First-principles data

Compound & Space group & System & Theory & Remark & Result & experiment \\
\hline
NaMoTl2F6 & No. 225 & +2% (111) biaxial strain, out-of-plane dimension fixed & HSE06 hybrid DFT & - & net magnetic moment 0.30 μB/atom & - \\
TlI (thallium monoiodide) & No. 225 & - & PBEsol+SOC & - & volume 40.4 Å³/atom & TlI (Pm-3m): volume 36.99 Å³/atom (diffraction) \\
β-trisilicon tetranitride & - & [11-20] axis strained uniaxially by -0.75% & r2SCAN meta-GGA & - & volume 10.4 Å³/atom & unstrained Si3N4 (P63/m): volume 10.39 Å³/atom (150 K, diffraction) \\
MgHfO3 (magnesium hafnate) & No. 148 & - & LDA (VWN) & - & mean electron effective mass 1.97 m_e & - \\
half-Heusler NbIrGe & No. 216 & - & v2-sregTM & - & mean electron effective mass 0.25 m_e & - \\
ScInN2 & No. 156 & [1-100] axis strained uniaxially by -3% & r2SCANh & - & computed smallest direct gap 2.307 eV & - \\
Nb2W5 & No. 166 & +0.5% (0001) biaxial strain & GGA-PBEsol & - & density of states within about 0.2 eV of the Fermi level 0.391 states/eV per atom; energy relative to the unstrained cell 1.038 meV/atom; mean in-plane stress, positive in tension 2.136 GPa & - \\
GdFe2 & F-43m & - & r2SCAN meta-GGA & doubtful & lowest optical phonon at the zone centre (negative if imaginary) 125.5 cm⁻¹ & - \\
ZrS (zirconium monosulfide) & No. 129 & +1.6% (110) biaxial strain & rev-vdW-DF2 & doubtful & mean Fermi velocity 4.585 10⁵ m/s & - \\
K2CrO2 & P-3m1 & - & r2SCAN meta-GGA & - & density 2.850 g/cm³; mean distance to the nearest neighbour 2.184 Å; lattice constant a 3.186 Å; lattice constant c 10.75 Å; mean distance from the K site to its first shell of neighbours 2.357 Å & - \\
TiVB4 & No. 191 & 1:1 superlattice & r2SCAN meta-GGA & doubtful: two programs disagree under PBEsol & phonon-limited resistivity at 300 K 8.0 μΩ cm & - \\
RbAsCl3F & No. 1 & -1.5% (001) biaxial strain & SevenNet-l3i5 (machine-learned potential) & doubtful: it relaxed to a cell whose proportions differ from the given one's by over 8% & volume 31.0 Å³/atom & - \\
CuIn3P2Se2 & No. 115 & - & MACE-MPA-0 (machine-learned potential) & - & elastic constant C44 31.96 GPa; Poisson's ratio (Hill average) 0.325; longitudinal speed of sound in a polycrystal 4.121 km/s; transverse speed of sound in a polycrystal 2.100 km/s; elastic Debye temperature 236.3 K & - \\
PtZn2 & P-3m1 & - & HSE06 hybrid DFT & - & density of states within about 0.2 eV of the Fermi level 0.307 states/eV per atom; mean Fermi velocity 10.01 10⁵ m/s & - \\
RhZn2Al6 & No. 189 & - & GGA-PBEsol & - & lowest optical phonon at the zone centre (negative if imaginary) 83.61 cm⁻¹; resistivity from phonons at 300 K (in the basal plane) 24.22 μΩ cm; resistivity from phonons at 300 K (along c) 14.45 μΩ cm; electron-phonon coupling constant λ 0.677; electrons' mean free path at 300 K 7.511 nm & - \\
Cu2NiO2 & No. 164 & - & WC & - & volume 9.7 Å³/atom & - \\